Calculated properties

At the HSE06+D3(BJ) level, stibnite Sb2S3 in Pnma shows a calculated largest spacing between adjacent energy levels near the Fermi level of 1.814 eV and a calculated highest occupied to lowest unoccupied eigenvalue gap of 1.814 eV. When Sb2S3 (Pnma) is measured, the band gap is 1.7 eV (orthorhombic stibnite, single crystal, optical absorption).
According to EAM (force field), Ni5Co2Cu4 in Cm has a transverse acoustic velocity v_T in polycrystalline form of 2.885 km/s and a Debye temperature from elastic constants of 428.0 K.
At the HISS level, an isolated sheet of ScSeCl in Pmmn (1L) shows an E_vac − E_CBM of 4.10 eV.
At the r2SCAN+SOC level, a neutral W-on-As antisite (next to 3 Mo and 1 P) in Mo3WP6As2 in Cm (36-site supercell) shows an average DOS within approximately ±0.4 eV of the Fermi level of 0.242 states/eV per atom.
According to DFT-r2SCAN, a neutral vacant La site (next to 6 Ag and 1 Pd) in intermetallic La4PdAg3 in Pmm2 (32-site supercell) has an average DOS within approximately ±0.4 eV of the Fermi level of 0.910 states/eV per atom.
At the DFT (LDA) level, the (100) surface of Y5Sn3 in I4/mcm (11.9 Å film) (remark: doubtful: it includes the strain energy of another functional's geometry) shows a γ_surf of 1.28 J/m2.
According to DFT-r2SCAN, a neutral Sb self-interstitial in strontium yttrium rhodium antimonide (Sr2YRh4Sb3) in P-4m2 (30-site supercell) has a maximum host-atom displacement of 1.334 Å.
According to DFT-PBEsol, AlCs2HF4 in P4/mmm has an electron effective mass m* of 0.89 m0.
According to HSEsol, the (100) surface of Sr2As in I4/mmm (9.5 Å film) (remark: doubtful) has a workfunction of 2.24 eV.
At the r2SCAN+D3(BJ)-ATM level, the (010) surface of intermetallic Rh6CuAl5 in Cmmm (film thickness 12.6 Å) shows a workfunction of 4.86 eV.
At the rVV10 level, IrS2O8 in C2/m shows a highest spin moment of any atom of 0.483 μ_B.
According to MGGAC, P substituting for O (4-fold site) in Sr3Sc2O5Te in P4/mmm (5% P) has a net magnetic moment of the simulation cell (spin only) of 1.006 μ_B and a highest spin moment of any atom of 0.226 μ_B.
At the MS-B86bl level, Br incorporated on the Se sublattice (site 2 of 3) in Re2SSe3 in P-1 (1 of 18 replaced) (remark: doubtful: it includes the strain energy of another functional's geometry) shows a substitution energy of 1.39 eV.
At the DFT-r2SCAN level, Se incorporated on the S sublattice (site 3 of 4) in indium sulfide (In5S7) in C2/m (1 of 21 replaced) shows an average DOS within approximately ±0.4 eV of the Fermi level of 0.146 states/eV per atom.
At the HSE03 level, the (100) surface of W3Al8 in C2/m (13.4 Å film) shows a workfunction of 4.13 eV.
At the DFT-PBEsol level, Sr2NiCu3Si2 in P3m1 shows an average DOS within approximately ±0.2 eV of the Fermi level of 0.402 states/eV per atom, a polycrystalline shear modulus in the Voigt-Reuss-Hill approximation of 36.11 GPa, an isotropic Young's modulus in the Voigt–Reuss–Hill (VRH) scheme of 93.09 GPa, an elastic stiffness constant C11 of 182.2 GPa, an elastic stiffness constant C12 of 63.91 GPa and an elastic stiffness constant C13 of 23.38 GPa.
According to DFT-HSE06, Ba incorporated on the Sr sublattice in intermetallic SrCaZn2Sn2 in P3m1 (1 of 4 replaced) (remark: doubtful: it relaxed to a cell whose proportions differ from the given one's by over 8%) has a substitution energy of -0.06 eV.
According to DFT-HSE06, the (0001) surface of Fe4CoAl2 in R-3m (17.3 Å film) has a calculated energy band gap of 0.00 eV.
At the DFT-HSE06 level, a neutral Cu-on-Ge antisite in copper germanide (CuGe) in P63/mmc (32-atom supercell, Ge-rich conditions) (remark: doubtful: it includes the strain energy of another functional's geometry) shows an energy of formation of 0.05 eV.
According to SCAN+rVV10, intermetallic MgZr6Sn in P-6m2 has a calculated energy band gap of 0.00 eV.
At the r2SCAN+rVV10 level, CrTa2Se4Te2 in P3m1 (remark: not the ground state; doubtful) shows a formation energy of -0.61 eV atom⁻¹.
At the DFT-PBEsol level, intermetallic Hf3Sc3Mn2Ru4 in I4/mmm shows a mean atomic volume of 16.0 Å³ per atom.
According to DFT-PBEsol, Po incorporated on the Te sublattice in CuAuTeSe3 in P21/m (1 of 8 replaced) has a substitution energy of 0.27 eV.
At the DFT-r2SCAN level, the (110) surface of intermetallic TiRh2Al3 in P4/mmm (film thickness 8.3 Å) shows an average DOS within approximately ±0.2 eV of the Fermi level of 0.610 states/eV per atom.